First-principles data

| formula | space group | functional | remark | result | experiment |
|---|---|---|---|---|---|
| Sr2MnTaO6 | C2/m | r²SCAN+U | - | calculated Eg (direct) 1.27 eV; calculated band gap including spin-orbit coupling 0.95 eV | - |
| Rb2Zn3PuF12 | R-3m | r2SCAN | - | calculated Eg (direct) 1.48 eV; calculated band gap including spin-orbit coupling 1.54 eV | - |
| Hf(HPO3)2 | P-3 | HSE06 | - | calculated Eg (direct) 7.02 eV; calculated band gap including spin-orbit coupling 6.94 eV; calculated direct gap Eg,dir with spin-orbit coupling included 6.99 eV | - |
| Hg2CdS3 | Cmc21 | HSE06 | - | calculated Eg (direct) 1.03 eV; calculated band gap including spin-orbit coupling 1.02 eV; calculated direct gap Eg,dir with spin-orbit coupling included 1.02 eV | - |
| α-Pb2BiVO6 | - | r²SCAN+rVV10 | - | calculated Eg (direct) 2.99 eV; calculated band gap including spin-orbit coupling 2.71 eV | - |
| NdSmO2(O2) | Cm | HSE06 | 4f levels left out | calculated Eg (direct) 5.55 eV | - |
| BaScOsO6 | P312 | HSE06 | - | calculated Eg (direct) 1.10 eV | - |
| perovskite CoInO3 | Pnma | HSE06 | - | calculated Eg (direct) 3.03 eV; calculated band gap including spin-orbit coupling 3.03 eV | - |
| Na2CeS3 | C2/m | HSE06 | - | calculated Eg (direct) 2.52 eV; calculated band gap including spin-orbit coupling 2.38 eV | - |
| Sr2Ti2SbAsOF2 | I4mm | HSE06 | - | calculated Eg (direct) 0.47 eV; calculated band gap including spin-orbit coupling 0.31 eV | - |
| CuFeF5 | P-1 | r²SCAN+U | - | calculated Eg (direct) 3.65 eV | - |
| Sr3InCrO6 | R-3c | HSE06 | - | calculated Eg (direct) 3.95 eV | - |
| C12H16INO2S | P2_1 | r²SCAN+rVV10 | - | calculated Eg (direct) 4.00 eV; calculated band gap including spin-orbit coupling 3.84 eV | - |
| Zn(IO3)2 | P2_1 | r2SCAN | - | calculated Eg (direct) 3.77 eV; calculated band gap including spin-orbit coupling 3.67 eV | optical gap = 3.9 eV (at room temperature, by optical absorption) |
| LiCe2Cl6 | P21/c | HSE06 | - | calculated Eg (direct) 0.25 eV | - |
| SrGaF5 | P212121 | HSE06 | - | calculated Eg (direct) 8.39 eV; calculated band gap including spin-orbit coupling 8.39 eV | - |
| Co2Si(P2O7)2 | C2/c | HSE06 | - | calculated Eg (direct) 4.92 eV | - |
| C19H17NS | P-1 | HSE06 | - | calculated Eg (direct) 4.75 eV; calculated band gap including spin-orbit coupling 4.74 eV | - |
| CdSnAsP | Cc | HSE06 | - | calculated Eg (direct) 0.73 eV; calculated band gap including spin-orbit coupling 0.69 eV; calculated direct gap Eg,dir with spin-orbit coupling included 0.69 eV | - |
| GeS | P2_12_12_1 | HSE06 | - | calculated Eg (direct) 1.79 eV; calculated band gap including spin-orbit coupling 1.73 eV | GeS (Pnma): smallest direct gap = 1.6 eV (single crystal, room-temperature absorption); GeS (orthorhombic): band gap = 1.6 eV (indirect) |
| CsIClF | R3m | HSE06 | - | calculated Eg (direct) 3.91 eV; calculated band gap including spin-orbit coupling 3.54 eV; calculated direct gap Eg,dir with spin-orbit coupling included 3.66 eV | - |
| Ta8O13(SO4)8 | R-3 | HSE06 | - | calculated Eg (direct) 2.14 eV; calculated band gap including spin-orbit coupling 2.02 eV | - |
| Cs2RbV3F12 | P-1 | HSE06 | - | calculated Eg (direct) 3.34 eV | - |
| GeAsSe | C2/m | HSE06 | - | calculated Eg (direct) 1.20 eV; calculated band gap including spin-orbit coupling 1.07 eV | - |